Simulation summary

Measurements on unstrained LaCuOS (P4/nmm) find a band gap of 3.1 eV. Calculations on LaCuOS (P4/nmm) (-3% uniaxial strain along [110]) with HSEsol yield a calculated band-gap energy of 2.8 eV.

With HSE06@PBE, we obtain for MgZnSe2 (P63mc) (+1.2% biaxial strain in the (0001) plane) a calculated band-gap energy of 2.4 eV.

As measured, unstrained SnO2 (P42/mnm) has a band gap of 3.5 eV (approximate). Calculations on rutile tin(IV) oxide (P4<sub>2</sub>/mnm) (ε = +3% along [001], all other strain components zero) with HSE06@PBE yield a calculated band-gap energy of 2.3 eV.

Calculations on Mg2GeSiO6 (R3) (+1.5% shear strain between [11-20] and [0001]) with GGA-PBEsol yield a calculated band-gap energy of 4.2 eV.

Calculations on KSbSe<sub>2</sub> (P2/c) with GGA-PBE yield a calculated band-gap energy of 1.1 eV.

Calculations on Te<sub>3</sub>O<sub>4</sub> (Pmmm) (at a pressure of 4 GPa) with PBE+D3 yield a calculated band-gap energy of 0.3 eV.

With mBJ, we obtain for ordered Hf<sub>0.75</sub>Zr<sub>0.25</sub>O<sub>2</sub> (P-4m2) (+1.6% (100) biaxial strain, out-of-plane dimension fixed) a calculated band-gap energy of 5.4 eV.

Calculations on NbW<sub>3</sub>S<sub>8</sub> (P-6m2) ((0001) in-plane biaxial strain of -1.5%) with PBE+D3(BJ) yield a calculated band-gap energy of 0.0 eV.

Calculations on Mo<sub>3</sub>SiC<sub>4</sub> (P-43m) with GGA-PBEsol yield a calculated band-gap energy of 0.0 eV.

As measured, Al0.75Ga0.25N (alloy, wurtzite, P63mc) has a band gap of 5.25 eV (film, 300 K, deep-UV photoluminescence). Calculations on GaAl3N4 (P-4m2) (at 5 GPa) with GGA-PBEsol yield a calculated band-gap energy of 3.1 eV.

With r2SCANh, we obtain for Ca2TiSiO6 (Fm-3m) a calculated band-gap energy of 3.8 eV.

When GaP (zinc blende, F-43m) is measured, the band gap is 2.26 eV (indirect). With HSE06@PBE, we obtain for GaP (gallium monophosphide) (R-3m) a calculated band-gap energy of 1.4 eV.

Experimentally, In0.75Ga0.25P (P63mc) has a band gap of 1.6 eV (nanostructure, 10 K, photoluminescence assigned to band-to-band emission). Calculations on ordered In<sub>0.75</sub>Ga<sub>0.25</sub>P (P3m1) (uniaxial strain ∥ [1-100]: +2%) with HSE06@PBE yield a calculated band-gap energy of 1.0 eV.

With GGA-PBEsol, we obtain for anhydrite (anhydrous calcium sulfate) (Cmcm) (uniaxial strain ∥ [100]: +1.6%) a calculated band-gap energy of 6.0 eV.

Calculations on AlGaInSb<sub>3</sub> (Imm2) with LAK yield a calculated band-gap energy of 0.9 eV.

With r²SCAN, we obtain for MoCrO6 (Amm2) a calculated band-gap energy of 1.7 eV.

Calculations on BiSbO<sub>4</sub> (bismuth antimonate) (P-4m2) with PW91 yield a calculated band-gap energy of 0.0 eV.

Calculations on ordered In<sub>0.5</sub>Sc<sub>0.5</sub>N (R3m) (same cell size and shape as InAlN<sub>2</sub>) with GGA-PBEsol yield a calculated band-gap energy of 1.7 eV.

Calculations on GeSi<sub>2</sub>N<sub>4</sub> (P2<sub>1</sub>/m) with GFN1-xTB (tight binding) yield a calculated band-gap energy of 3.7 eV.

With GGA-PBE, we obtain for In2GaAs3 (P63mc) (+1% biaxial strain in the (0001) plane) a calculated band-gap energy of 0.0 eV.

Calculations on HfPtS4 (P2/m) (-1% biaxial strain in the (100) plane) with PBE+D3(BJ) yield a calculated band-gap energy of 0.6 eV.

With GW (G₀W₀@PBEsol), we obtain for Zr<sub>2</sub>LaNaO<sub>6</sub> (Cm) a calculated band-gap energy of 5.3 eV.

Calculations on Ni<sub>2</sub>W<sub>3</sub> (I4/mmm) with PW91 yield a calculated band-gap energy of 0.0 eV.

With GGA-PBE, we obtain for Li2PbNb2O7 (I4/mmm) a calculated band-gap energy of 1.6 eV.

Calculations on Ca3ZnO4 (Pm-3m) with GGA-PBEsol yield a calculated band-gap energy of 1.1 eV.

With LDA, we obtain for Al<sub>2</sub>Ga (P-3m1) (+1.5% [1-100]/[0001] shear strain) a calculated band-gap energy of 0.0 eV.

Calculations on NbTaLi<sub>2</sub>O<sub>6</sub> (R3) (uniaxial strain ∥ [11-20]: +0.8%) with GGA-PBEsol yield a calculated band-gap energy of 3.4 eV.

Calculations on CdPbSSe (P3m1) (uniaxial strain ∥ [11-20]: +1%) with GGA-PBE yield a calculated band-gap energy of 0.6 eV.

In experiments on Si0.5Ge0.5 (alloy, amorphous), the optical gap is 1.45 eV (film, hydrogenated a-Si,Ge:H, about 50 at.% Ge, glow discharge, Tauc plot). Calculations on SiGe (R-3m) with HSE03 yield a calculated band-gap energy of 0.9 eV.

As measured, unstrained LiInO2 (tetragonal, I41/amd) has a band gap of 4.0 eV (powder, UV-vis diffuse reflectance). With GGA-PBE, we obtain for LiInO<sub>2</sub> (lithium indate) (P4/nmm) ((001) in-plane biaxial strain of +0.75%) a calculated band-gap energy of 1.3 eV.

Calculations on Ta3VO8 (P2/m) with GGA-PBE yield a calculated band-gap energy of 0.0 eV.

Calculations on Bi<sub>2</sub>Sb<sub>2</sub>SeTe<sub>5</sub> (Cm) with r2SCAN+rVV10 yield a calculated band-gap energy of 0.2 eV.